LuCuSn [P63mc]
functional: DFT-PBEsol
V/N: 19.8 Å³ per atom

TiMo6Al [Pm-3], -3% axial strain in the [111] direction
functional: EAM (force field)
V/N: 16.2 Å³ per atom

Ga2Al3As4Bi [R3m]
functional: DFT-PBE
V/N: 25.4 Å³ per atom

BaCaBi2Sb2 [Cm]
functional: DFT-PBE
V/N: 35.8 Å³ per atom

ordered BaZr0.5Ti0.5O3 [Amm2], -1% axial strain in the [100] direction
functional: rigid-ion Morse (force field)
remark: doubtful
V/N: 13.8 Å³ per atom

ordered KTa0.5Nb0.5S3 [R3m], at 4 GPa
functional: PET-OMat-S+D3(BJ) (machine-learned potential)
V/N: 21.8 Å³ per atom

half-Heusler ScPtSb [F-43m]
functional: DFT-PBEsol
V/N: 20.9 Å³ per atom

ordered Ga0.5Al1.5O3 [R3], +2% axial strain in the [0001] direction
functional: DFT-PBEsol
V/N: 9.0 Å³ per atom

NbP [I41md], +0.5% biaxial strain in the (001) plane
functional: MACE-MPA-0 (machine-learned potential)
V/N: 15.6 Å³ per atom

LiAlCl4 [P-4m2]
functional: PBE+D3
V/N: 20.1 Å³ per atom
lab value: LiAlCl4 (P21/c): volume = 24.63 Å³/atom (diffraction)

ordered BiSbSe1.5Te1.5 [R3m], (0001) biaxial strain, ε = -2%
functional: PBE+D3(BJ)
V/N: 29.2 Å³ per atom

SiO2 [P6222], +1.5% biaxial strain in the (0001) plane
functional: MACE-MPA-0+D3(BJ) (machine-learned potential)
V/N: 14.0 Å³ per atom
lab value: unstrained SiO2 (P6222): volume = 13.23 Å³/atom (diffraction)

WMoO6 [P4/mmm]
functional: DFT-PBE
V/N: 14.0 Å³ per atom

R-Nb2O5 [C2/m]
functional: DFT-PBEsol
V/N: 13.9 Å³ per atom
lab value: volume = 14.64 Å³/atom (diffraction)

GaBNP [P-6m2]
functional: r2SCAN+rVV10
V/N: 17.7 Å³ per atom

Heusler TiCo2Sn, -1% axial strain in the [110] direction
functional: PET-OMat-S (machine-learned potential)
V/N: 14.0 Å³ per atom
lab value: unstrained TiCo2Sn (Fm-3m): volume = 14.02 Å³/atom (diffraction)

CoIn3 [P63/mmc]
functional: DFT (r2SCAN)
V/N: 23.6 Å³ per atom
lab value: CoIn3 (P42/mnm): volume = 20.68 Å³/atom (diffraction)

ScInBN3 [P-3m1]
functional: DFT-PBEsol
V/N: 12.5 Å³ per atom

WMoSiN [Pmm2]
functional: DFT-PBEsol
V/N: 12.6 Å³ per atom

TaNb2Ni3 [Pmma]
functional: DFT-PBE
V/N: 14.4 Å³ per atom

Mg3CdF8 [C2/m]
functional: DFT-PBEsol
V/N: 12.0 Å³ per atom

CuAsSe2 [P-4m2]
functional: PET-OMat-S (machine-learned potential)
V/N: 23.7 Å³ per atom

TiNbCo6 [P4/mmm], +2% axial strain in the [001] direction
functional: SevenNet-0 (machine-learned potential)
V/N: 11.9 Å³ per atom

Ca4PdO6 [R-3c], (0001) biaxial strain, ε = -2.4%
functional: PET-MAD-S 1.6 (machine-learned potential)
V/N: 12.2 Å³ per atom